First-principles data

With HSE06 hybrid DFT, we obtain for CoMnSnF6 (space group R3) a cell volume per atom of 15.6 Å³/atom. Calculations on SrMg5Zn12N12 (space group P-31m) with HSEsol yield a cell volume per atom of 11.1 Å³/atom. With r2SCAN meta-GGA, we obtain for SrCaW2O8 (space group I-4) a cell volume per atom of 13.8 Å³/atom. Calculations on CuGa3As2Se2 (space group P-4m2) with r2SCAN meta-GGA yield a cell volume per atom of 22.3 Å³/atom. Calculations on ZnNi9O10 (space group P-1) with HSE06 hybrid DFT yield a cell volume per atom of 9.2 Å³/atom. With r2SCAN meta-GGA, we obtain for Mg3Pt4Ag2Ga2Bi (space group I4/mmm) a cell volume per atom of 17.2 Å³/atom. With r²SCAN+D4, we obtain for tetragonal BiOI a cell volume per atom of 24.9 Å³/atom. In experiments on it, the volume is 24.16 Å³/atom (diffraction). With r²SCAN+rVV10, we obtain for HfTe (space group R-3m) a cell volume per atom of 27.3 Å³/atom. Calculations on ReIrGa5Si (space group C2/m) with r2SCAN meta-GGA yield a cell volume per atom of 17.7 Å³/atom. Calculations on Mg2AsN3 (space group Cmc21) with HSE06 hybrid DFT yield a cell volume per atom of 11.9 Å³/atom. With HSE06 hybrid DFT, we obtain for CaYCuHgO4 (space group P2/m) a cell volume per atom of 16.2 Å³/atom. With r²SCAN+rVV10, we obtain for MoTe5O18 (space group Pc) a cell volume per atom of 11.4 Å³/atom. With r2SCAN meta-GGA, we obtain for PtGa (space group P63/mmc) a cell volume per atom of 16.9 Å³/atom. Calculations on Ga4TiIr5O20 (space group Cmmm) with r2SCAN meta-GGA yield a cell volume per atom of 10.4 Å³/atom. With r2SCAN meta-GGA, we obtain for MgZnAlO2(BO3) (space group Pmc21) a cell volume per atom of 9.0 Å³/atom. With r²SCAN+rVV10, we obtain for MgAl2SiN4 (space group Pmn21) a cell volume per atom of 10.5 Å³/atom. With r2SCAN meta-GGA, we obtain for Ac5RuS4 (space group P63/mmc) a cell volume per atom of 29.0 Å³/atom. Calculations on RbCu10MnSb4S12Cl (space group Fmm2) with HSE06 hybrid DFT yield a cell volume per atom of 21.2 Å³/atom. Calculations on Ge3I4Br2 (space group Fdd2) with r²SCAN+rVV10 yield a cell volume per atom of 34.1 Å³/atom. With r²SCAN+rVV10, we obtain for ordered Ga0.5Al1.5Te3 (space group P1) a cell volume per atom of 31.6 Å³/atom. Calculations on Sr2Ni3 (space group R-3m) with r2SCAN meta-GGA yield a cell volume per atom of 25.1 Å³/atom. With r2SCAN meta-GGA, we obtain for RbCuO (space group I4/mmm) a cell volume per atom of 21.8 Å³/atom. As measured, RbCuO (I4/mmm) has a volume of 22.04 Å³/atom (diffraction). Calculations on NiCoCrNbO6 (space group R-3) with r²SCAN+rVV10 yield a cell volume per atom of 10.3 Å³/atom. Calculations on Co2SiP (space group P21/c) with r2SCAN meta-GGA yield a cell volume per atom of 11.3 Å³/atom.